Simulation summary

HSE06 run on PdS2O7 in I4/m finished: theoretical energy band gap = 2.2 eV
r2SCAN+U run on CuMgNi2O4 in C2/m finished: theoretical energy band gap = 1.2 eV
r2SCAN run on MnRu2Ga2Ge in P4mm finished: theoretical energy band gap = 0.0 eV
HSE06 run on ordered Cd0.75Zn0.25Te in P-43m finished: theoretical energy band gap = 1.7 eV
DD-RSH-CAM with spin-orbit coupling run on Ba3Pb2(BO3)3Cl in C2221 finished: theoretical energy band gap = 5.2 eV
HSE06 run on (CH3Cl)2(Cl2) in P-1 finished: theoretical energy band gap = 4.3 eV
r2SCAN run on Li2CdSnGe in Imma finished: theoretical energy band gap = 0.0 eV
HSE06 run on alpha-CuGaO2 finished: theoretical energy band gap = 2.5 eV [lab value: band gap = 2.55 eV (powder, optical absorption)]
PBEsol run on ordered NiSb0.25As0.75 in P-3m1 finished: theoretical energy band gap = 0.0 eV
HSE06 run on MgFe2RuO6 in R3 finished: theoretical energy band gap = 1.6 eV
r2SCAN run on W2Ge in P4/mmm finished: theoretical energy band gap = 0.0 eV
r2SCAN+rVV10 run on Gd2SnO4 in P21/m finished: theoretical energy band gap = 2.1 eV
HSE06 run on CsFeMoO5 in Pnna finished: theoretical energy band gap = 4.1 eV
r2SCAN run on Li4Cu5AuAs2Cl2 in I4/mmm finished: theoretical energy band gap = 0.0 eV
PBEsol run on TiCrAs in P-62m finished: theoretical energy band gap = 0.0 eV
r2SCAN run on NaScTe2 in R-3m finished: theoretical energy band gap = 1.0 eV [lab value: band gap = 1.2 eV (powder, optical absorption)]